Calculated properties

compound; space group; case; functional; remark; result; experiment
hexagonal LuNbN2; P63/mmc, hexagonal; -; PET-MAD-S 1.6 (machine-learned potential); -; enthalpy of formation -1.78 eV/atom; -
rhombohedral CuTlO2; R-3m, rhombohedral; -; PBEsol; -; "theoretical density 8.156 g/cm3; ⟨dNN⟩ 1.920 Å; length of lattice vector a 3.482 Å; c-axis lattice parameter 17.44 Å; average distance from the Tl site to its 6 nearest neighbors 2.298 Å"; -
trigonal TlGeP; P3m1, trigonal; -; PBEsol; -; bulk modulus 56 GPa; -
rhombohedral ScSnSbTe4; R3m, rhombohedral; -1% uniaxial deformation along [0001]; HSEsol; -; calculated Eg (direct) 0.655 eV; -
rhombohedral CdBe3Te4; R3m, rhombohedral; -; r2SCAN; -; calculated Eg (direct) 2.205 eV; -
trigonal TaVN; P-3m1, trigonal; -; PET-MAD-S 1.6 (machine-learned potential); -; volume 11.9 Å³ per atom; -
Hf2CrPd; Fm-3m; -; mTASK; -; calculated bandgap energy 0.00 eV; -
tetragonal MgCdSi2P4; I-4, tetragonal; (001) in-plane biaxial strain of +2.4%; TASK; -; calculated bandgap energy 2.03 eV; -
tetragonal Pd5InP; P4/mmm, tetragonal; -; LDA; -; average DOS within approximately ±0.2 eV of the Fermi level 0.153 states/eV per atom; -
triclinic GaPSSe3; P1, triclinic; -; PBEsol; without LO-TO splitting; top zone-centre optical mode 501 cm^-1; -
TiNbF6; Fm-3m; -; SevenNet-l3i5 (machine-learned potential); -; volume 16.8 Å³ per atom; -
TaIr; Pnma; -; rSCAN; doubtful: it relaxed to a cell whose proportions differ from the given one's by over 8%; volume 16.7 Å³ per atom; TaIr (Pmma): volume = 15.47 Å³/atom (diffraction)
anti-NiAs-type NbN; -; (11-20) in-plane biaxial strain of -0.5%; LDA; -; volume 10.1 Å³ per atom; unstrained NbN (P63/mmc): volume = 10.55 Å³/atom (diffraction)
α-As2Te3; C2/m; -1% biaxial strain in the (001) plane; SCAN+rVV10; -; calculated bandgap energy 0.41 eV; unstrained As2Te3 (monoclinic, C2/m): band gap = 1.0 eV (0 K)
tetragonal K2NaLuF6; I4/m, tetragonal; -; HSE06+BSE; doubtful; "binding energy of the first direct exciton 3.580 eV; optical gap (lowest bright exciton) 5.250 eV; n_BSE(589 nm) 1.462"; -
beta-GaS; P63/mmc, hexagonal; +2.25% shear deformation between [1-100] and [11-20]; rVV10; -; lowest ω_opt(Γ) (< 0 if imaginary) 23.62 cm^-1; -